1. ordered In₀.₂₅Ga₀.₂₅Al₀.₅Sb in I4̄2m, neutral In antisite on the Al site (InAl), 32-atom supercell, elemental reference states: r2SCAN meta-GGA E_form 0.09 eV
2. HfSnSiGeO₈ in Cm: DFT (PBEsol) (remark: doubtful) harmonic mean of the directional hole effective masses 6.829 m_e
3. CsPbBr₃ (caesium lead bromide) in Pnma, (010) surface, 4.5 Å thick film: HSE06@PBE IP 6.41 eV [experimental value: CsPbBr3 (Pnma): ionisation energy 5.8 eV (film)]
4. Ir2PtCoSi4 in Pm: r2SCAN meta-GGA DOS within ~0.4 eV of EF 0.257 states/eV per atom
5. Ge₄SiC in P3m1, neutral Si antisite on the C site (SiC), cell size N_atoms = 24: GFN1-xTB (tight binding) DOS within ~0.4 eV of EF 0.263 states/eV per atom
6. Zn2SeTe in Pmn21, (100) surface, 6.2 Å film: MACE-MPA-0 (machine-learned potential) surface energy 0.21 J/m^2
7. Nb₂CN in R3̄m, (112̄0) surface, 7.9 Å thick film: DFT (PBE) DOS within ~0.2 eV of EF 0.416 states/eV per atom
8. Sb₂Te₃ (diantimony tritelluride), sheet: DFT (PBE) IP 5.02 eV